{"compound": "cubic perovskite lead hafnate", "method": "G0W0 from r2SCAN", "theoretical G₀W₀ gap [eV]": 3.73, "observed": "PbHfO3 (perovskite, Pbam): band gap = 3.4 eV (optical measurement)"}
{"compound": "chalcopyrite MgSnAs2", "system": "against: GaAs", "method": "G0W0 from r2SCAN", "theoretical G₀W₀ gap [eV]": 1.36}
{"compound": "BaCd2Cl6", "space_group": "P-31m", "method": "G0W0 from r2SCAN", "theoretical G₀W₀ gap [eV]": 6.57}
{"compound": "Bi2AsS2", "space_group": "P-1", "system": "atoms: as cut", "method": "G0W0 from r2SCAN", "theoretical G₀W₀ gap [eV]": 1.00}
{"compound": "Mg3Hg2Se5", "space_group": "I-4m2", "method": "G0W0 from r2SCAN", "theoretical G₀W₀ gap [eV]": 1.71}
{"compound": "ordered Mg0.25Zn0.75Se", "space_group": "I-42m", "system": "atoms: as cut", "method": "G0W0 from r2SCAN", "theoretical G₀W₀ gap [eV]": 3.20}
{"compound": "zinc pertechnetate (ZnTc2O8)", "space_group": "P-3m1", "method": "G0W0 from r2SCAN", "theoretical G₀W₀ gap [eV]": 5.80}
{"compound": "β-Ga2O3", "space_group": "C2/m", "method": "G0W0 from r2SCAN", "theoretical G₀W₀ gap [eV]": 4.93, "observed": "band gap = 4.9 eV (monoclinic)"}
{"compound": "zinc-blende ZnS", "method": "G0W0 from r2SCAN", "theoretical G₀W₀ gap [eV]": 3.80, "observed": "band gap = 3.68 eV (zinc blende, direct, bulk)"}
{"compound": "rhombohedral bismuth selenide", "space_group": "R-3m", "method": "G0W0 from r2SCAN", "theoretical G₀W₀ gap [eV]": 0.86, "observed": "band gap = 0.27 eV (tetradymite, 298 K)"}
{"compound": "Sr3ZrO5", "space_group": "I4/mcm", "method": "G0W0 from r2SCAN", "theoretical G₀W₀ gap [eV]": 4.71}
{"compound": "tungsten sulfoselenide (WSeS)", "space_group": "P-3m1", "method": "G0W0 from r2SCAN", "theoretical G₀W₀ gap [eV]": 1.41, "observed": "WSeS (P3m1): optical gap = 1.84 eV (film, 1 layer, photoluminescence band centre)"}
{"compound": "HgCd2Te3", "space_group": "Cc", "system": "against: CdTe", "method": "G0W0 from r2SCAN", "theoretical G₀W₀ gap [eV]": 1.04}
{"compound": "Ba2SiTe4", "space_group": "P21/m", "method": "G0W0 from r2SCAN", "theoretical G₀W₀ gap [eV]": 2.32}
{"compound": "ordered Hg0.2Cd0.8Te", "space_group": "R3m", "method": "G0W0 from r2SCAN", "theoretical G₀W₀ gap [eV]": 1.10, "observed": "Hg0.2Cd0.8Te (alloy, F-43m): band gap = 1.05 eV (300 K, optical transmission)"}
{"compound": "cadmium orthogermanate (Cd2GeO4)", "space_group": "Pnma", "system": "atoms: as cut", "method": "G0W0 from r2SCAN", "theoretical G₀W₀ gap [eV]": 3.62, "observed": "band gap = 3.15 eV (indirect)"}